Simulation summary

- Ba2TiPbO6 (P4/mmm, No. 123): HSE06 computed VBM–CBM gap 1.04 eV
- germanium disulphide (P2_1/c, No. 14), using the SiS2 cell parameters: LDA computed VBM–CBM gap 1.99 eV [lab value: unstrained GeS2 (amorphous): optical gap 3.15 eV]
- La2GeBr2 (P-3m1, No. 164), applied [1-100]–[11-20] shear of +3.38%: HSE06+D3 computed VBM–CBM gap 0.61 eV
- Sc3CoAg2 (Cmmm, No. 65), (001) in-plane biaxial strain of -1.2%: HISS computed VBM–CBM gap 0.00 eV
- LaSeH (P-6m2): HSEsol computed VBM–CBM gap 2.55 eV
- FeCo3Pd3 (Imm2), at 8 GPa: LDA computed VBM–CBM gap 0.00 eV
- LuI3 (P63/m): HSE06+D3 computed VBM–CBM gap 3.34 eV [lab value: LuI3 (R-3): band gap 4.2 eV]
- C8H7NTe2 (P2_1, No. 4): HSE06+D3 computed VBM–CBM gap 1.16 eV
- Sr2CaMgCu4Sb4 (C2/m, No. 12), (001) in-plane biaxial strain of -0.5%: HSE06 computed VBM–CBM gap 0.00 eV
- Nb7Co6 μ phase, uniaxial [11-20] strain of +1.5%, laterally clamped: r2SCAN computed VBM–CBM gap 0.00 eV
- Au2Ag6Bi (Immm, No. 71), applied [100]–[001] shear of +2.25%: HSE06 computed VBM–CBM gap 0.00 eV
- D019 V3Sn (P6_3/mmc, No. 194): HISS computed VBM–CBM gap 0.00 eV [lab value: V3Sn (Pm-3n): band gap 0 eV (a metal, no gap)]
- Au4Hg3 (Immm): PBEsol computed VBM–CBM gap 0.00 eV
- copper cadmium tin selenide (I-4, No. 82), using the Cu2ZnSnSe4 cell parameters: SCAN0 computed VBM–CBM gap 1.40 eV [lab value: unstrained Cu2CdSnSe4 (stannite, I-42m): band gap 0.94 eV (300 K, direct, average or recommended value)]
- C7H5As (Pc, No. 7): r2SCAN+D3(BJ) computed VBM–CBM gap 2.46 eV
- Fr2KI3 (P-3m1, No. 164), P-3m1 configuration, 33% heteroatomic pairs: CAM-B3LYP computed VBM–CBM gap 7.11 eV
- monoclinic niobium(IV) telluride (C2/m, No. 12), (100) in-plane biaxial strain of -1.5%: BLYP computed VBM–CBM gap 0.00 eV [lab value: unstrained NbTe2 (C2/m): band gap 0 eV (a metal, no gap)]
- Sc2Nb2O7 (Fd-3m, No. 227): HSE06 computed VBM–CBM gap 0.00 eV
- Co6PtGe4 (P3m1, No. 156), +3% biaxial strain parallel to (0001), zero out-of-plane strain: PBEsol computed VBM–CBM gap 0.00 eV
- ZnNiO2 (Pmmm): MN15 computed VBM–CBM gap 5.46 eV
- RuMn (P4/mmm): PBEsol+SOC computed VBM–CBM gap 0.00 eV
- Bi2CN2O2 (P6_3/mmc, No. 194): HSE06 computed VBM–CBM gap 2.80 eV
- C14H10N4O4 (P-1, No. 2), -0.8% [100] uniaxial strain: r2SCAN0 computed VBM–CBM gap 5.21 eV
- OsO4 (I-42m), at 4 GPa: HSE06+D3 computed VBM–CBM gap 4.25 eV